vdW-DF2 predicts that Ca<sub>5</sub>B<sub>3</sub>O<sub>9</sub>F (Cm, #8) has a formation energy of -3.3 eV/atom. In experiments on SnSe (Pnma), a = 11.507, b = 4.155, c = 4.447 Å (orthorhombic GeSe-type, Pnma setting, powder diffraction, on the paper's own axes). revPBE+D3 predicts that α-SnSe has a lattice constant a of 11.401 Å, a lattice constant b of 4.152 Å and a lattice constant c of 4.320 Å. As measured, Al3Pd2Sm (P6/mmm) has a volume of 17.76 Å³/atom (diffraction). DFT-LDA gives Al<sub>3</sub>Pd<sub>2</sub>Sm (P6/mmm, #191) a volume of 17 Å³/atom. When InN (F-43m) is measured, the highest zone-centre phonon is 457 cm⁻¹ (film, Raman scattering). vdW-DF2 gives wurtzite InN (remark: without LO-TO splitting) a highest zone-center phonon of 504 cm-1. In experiments on SrNa2GeS4 (R3c), the optical gap is 3.8 eV (at an unstated temperature, from the absorption edge). OFR2 gives SrNa<sub>2</sub>GeS<sub>4</sub> (R3c, #161) a calculated band gap of 2.8 eV. When Tl2S (R3) is measured, the volume is 28.91 Å³/atom (diffraction). r2SCAN meta-GGA predicts that carlinite (Tl<sub>2</sub>S) has a volume of 31 Å³/atom. revPBE+D3 gives Li2ZnGe (F-43m) a formation energy of -0.4 eV/atom. In experiments on TlCl (Pm-3m), the refractive index is 2.247 (cubic, at 589 nm). RPBE predicts that CsCl-type TlCl (remark: of the electrons alone, at long wavelengths) has a refractive index of 2.10 and a birefringence of 0.000.